DFT results

crystal; space group; case; functional; heat of formation [eV/atom]; expt.
TiV2O7; C2; -; r2SCAN+U; -2.57; -
HgV2O6; C2/m; -; r2SCAN+D4; -2.09; -
Cu13Mg6Co3RhSb3O26; R3; -; r2SCAN+U; -1.50; -
Pd2HfS6; P-3m1; -; r2SCAN+rVV10; -0.76; -
Ti4VC5; I4/m; -; r2SCAN; -0.89; -
CuO; P3_221; -; r2SCAN+U; -0.73; CuO (monoclinic, C2/c): formation enthalpy -157.3 kJ/mol
LuV(BO3)2; R-3; -; r2SCAN; -2.97; -
MgZnNbO2F3; Pmn2_1; -; r2SCAN; -2.92; -
MgIn2SnN4; Pmn2_1; -; r2SCAN; -0.30; -
Hg3MoO6; R-3; -; r2SCAN; -0.93; -
Cs3InSb2; C2/m; ISPIN = 1; r2SCAN+rVV10; -0.61; -
Mn2GeO6; P4_2/mnm; -; HSE06; -1.65; -
Mo2Co; I4/mcm; -; PBEsol; 0.00; -
orthorhombic VPO4; Cmcm; -; r2SCAN; -2.55; -
Cs2Rb2Se; R-3m; -; r2SCAN; -0.70; -
ScInSe2; R-3m; -; r2SCAN+rVV10; -1.36; -
Ca3MgTe2Br4; R3m; -; r2SCAN+rVV10; -1.95; -
InTiNb2O6; P6_3/mcm; -; r2SCAN; -2.45; -
Pr2O2S; I4/mmm; -; r2SCAN+rVV10; -3.26; Pr2O2S (P-3m1): formation enthalpy -1743 kJ/mol (powder, average of compiled experimental values)
CaBiGaTiO6; Pc; -; r2SCANh; -2.54; -
ordered LaTa0.5Nb0.5ON2; Pmn2_1; -; HSE06; -2.02; -
Tb2YN; P-3m1; -; r2SCAN; -0.89; -
spinel CdGa2O4; Fd-3m; -; r2SCAN; -1.86; formation enthalpy -324.1 kcal/mol (298 K)
Ca3Zr2O7; Cmcm; -; r2SCAN+rVV10; -3.53; -
LaBiO4; C2/c; -; r2SCAN; -2.16; -
CdSc2O4; Fd-3m; -; r2SCANh; -3.14; -
Ba8Be24O31; C2; -; r2SCAN; -2.87; -
Re2SiP2; P-4c2; -; r2SCAN; -0.29; -
LaPdO2; I4/mcm; no spin; r2SCAN; -2.19; -
MgZnSb4; Pc; -; r2SCAN; -0.15; -
Ge4Te5; P-3m1; ISPIN = 1; r2SCAN+rVV10; -0.03; -
MgW3O8; P-1; -; r2SCAN; -2.33; -